Calculated properties

GGA-PBE predicts that Li2HCl (P4/mmm, No. 123) has a volume of 13.9 Å³ per atom.
r2SCAN meta-GGA predicts that yttrium phosphide (Fm-3m, No. 225) has a volume of 22.9 Å³ per atom. Measurements on YP (Fm-3m) find a volume of 22.69 Å³/atom (diffraction).
PET-OMat-S+D3(BJ) (machine-learned potential) gives Al2AsP (P-4m2, No. 115) a volume of 21.5 Å³ per atom.
GGA-PBEsol gives pyrite-type ruthenium disulfide (Pa-3, No. 205) a volume of 14.5 Å³ per atom. In the lab, it shows a volume of 14.72 Å³/atom (diffraction).